Cl6OSTi in P-1, -1% biaxial strain in the (001) plane by SOGGA11 → calculated band gap 2.5 eV
AlSiTa in P3112 by SCAN → density of states within about 0.2 eV of the Fermi level 0.416 states/eV per atom
AgCl6NaRu in P312 by PBEsol → net moment 0.2 μB/atom
CdSn5Te6 in C2/m, +3% biaxial strain in the (001) plane, other dimensions held by BEEF-vdW → energy relative to the unstrained cell 14.25 meV/atom, mean in-plane stress, positive in tension 2.163 GPa
La2Mg in I4/mmm by PET-MAD-S 1.6 (machine-learned potential) → volume 33 Å³/atom
HgO in P63mc by MACE-MPA-0 (machine-learned potential) (remark: doubtful: it relaxed to a cell whose proportions differ from the given one's by over 8%) → energy of formation -0.3 eV/atom; vs experimental value: HgO (red, Pnma): formation enthalpy = -90.8 kJ/mol, or -0.471 eV/atom (298.15 K)
PdCoAuIn in Pmmm by PBEsol → Poisson's ratio (Hill average) 0.350, longitudinal speed of sound in a polycrystal 4.290 km/s, transverse speed of sound in a polycrystal 2.060 km/s, elastic Debye temperature 277.2 K
AgGaOS in C2 by r2SCAN+D4 (remark: doubtful: a label or description may not fit the structure that was computed) → onset of strong absorption (10 per μm) 2.975 eV, reflectance at 589 nm 19.39 %, refractive index at 589 nm 2.561, extinction coefficient at 589 nm 0.171, refractive index at 193 nm 2.173, extinction coefficient at 193 nm 1.251
CuSbSn in R-3m by PBEsol → energy of formation 0.0 eV/atom
Ag2InSn in P21/m by r²SCAN → volume 22 Å³/atom
Pb3Se4Sn in C2/m by HSE06 → shortest distance from Pb to its first shell of neighbours 3.068 Å, longest distance from Pb to its first shell of neighbours 3.097 Å
PPd3Pt in C2/m by SCAN → density of states within about 0.2 eV of the Fermi level 0.415 states/eV per atom
F5I in Cmc21, at 3 GPa by evGW0@PBEsol → calculated band gap 8.4 eV
chalcopyrite CdSnAs2 in I-42d, -1.5% biaxial strain in the (001) plane by mBEEF → volume 28 Å³/atom
O3SrZr in Cmcm, at 2.5 GPa by r²SCAN (remark: doubtful) → hole mass (harmonic mean over directions) 1.821 m_e
ZnInAsTe in R3m by PET-OMAD-S (machine-learned potential) → lowest optical phonon at the zone centre (negative if imaginary) 38.31 cm⁻¹
CrMo2N4Ru in P-3m1 by MACE-MPA-0 (machine-learned potential) (remark: doubtful: the cell is unstable against strain in DFT) → shear modulus (Hill average) 143.5 GPa, Young's modulus (Hill average) 376.6 GPa, elastic constant C11 513.8 GPa, elastic constant C12 232.2 GPa, elastic constant C13 216.3 GPa, elastic constant C33 663.0 GPa
AsCCr4Zn2 in P-3m1 by PET-OMat-S (machine-learned potential) → bulk modulus 178 GPa
hcp Ni in P63/mmc by r²SCAN → volume 11 Å³/atom; vs experimental value: Ni (Fm-3m): volume = 10.94 Å³/atom (diffraction)
Br4CN2S3 in Pna21, at 1 GPa by LDA → mean electron mass 4.49 m_e
BaPb4Se5 in Immm by HSE06 → lattice constant a 4.420 Å, lattice constant b 6.267 Å, lattice constant c 22.19 Å, density 7.353 g/cm³, mean distance to the nearest neighbour 3.075 Å
Cd3S3SeZn in Amm2 by HSE06 → calculated band gap 1.9 eV
H3Te2 in P1 by r2SCAN+D3(BJ) → volume 20 Å³/atom
AlCd2 in Immm by OFR2 → volume 20 Å³/atom